First-principles data

Au2MgSiS4 (space group Pmn21) | vdW-DF2 | cell volume per atom 24.1 Å3/atom
InGa2Al2As5 (space group Imm2) | MS-PBEl | cell volume per atom 24.3 Å3/atom
TiPd3 (space group I4/mmm, No. 139) | DFT-r2SCAN | cell volume per atom 14.8 Å3/atom [experiment: TiPd3 (Pm-3m): volume 13.94 Å³/atom (diffraction)]
ordered In0.5Al0.5P0.25As0.75 (space group P3m1, No. 156) | DFT-r2SCAN | cell volume per atom 24.9 Å3/atom